First-principles data

In the lab, CaIn2S4 (Fd-3m) shows an optical gap of 2.03 eV (powder, direct, hydrothermal microspheres, UV-Vis DRS Tauc plot).
Task: estimate the r²SCAN+rVV10 result for calcium indium sulfide in #62.
Answer: theoretical electronic band gap 2.14 eV

Q: What does hybrid DFT (HSE06) give for Ag1 Ba1 Sc1 Te3 in #63?
A: The theoretical electronic band gap is 1.09 eV.

Q: What does r²SCAN+U give for Y8Ni3SnF32 in C2/m?
A: The theoretical electronic band gap is 3.19 eV.

Q: What does hybrid DFT (HSE06) give for I3 In2 Li1 in #62?
A: The theoretical electronic band gap is 2.56 eV.

Q: What does hybrid DFT (HSE06) give for CaMg5O6 in C2/m?
A: The theoretical electronic band gap is 6.21 eV.

Task: estimate the DFT (r2SCAN) result for Cu1 Ge1 Sb1 Se1 in #160.
Answer: theoretical electronic band gap 0.00 eV

Q: What does hybrid DFT (HSE06) give for In2 O16 P4 Sr3 in #14?
A: The theoretical electronic band gap is 5.89 eV.

Q: What does DFT (PBEsol) give for Er2 Ga3 Pd1 in #8 (remark: 4f levels left out)?
A: The theoretical electronic band gap is 0.00 eV.

Experimentally, GaSe (P-6m2) has a band gap of 2.0 eV (300 K).
Task: estimate the r²SCAN+rVV10 result for ε-gallium monoselenide.
Answer: theoretical electronic band gap 1.43 eV

Q: What does hybrid DFT (HSE06) give for Cd1 S1 Te4 Zn4 in #82?
A: The theoretical electronic band gap is 2.17 eV.

Task: estimate the hybrid DFT (HSE06) result for Bi4 Cu4 O32 Te1 W7 in #1.
Answer: theoretical electronic band gap 2.41 eV

Task: estimate the HSEsol result for Ag2 Be1 Si1 Te4 in #82.
Answer: theoretical electronic band gap 1.71 eV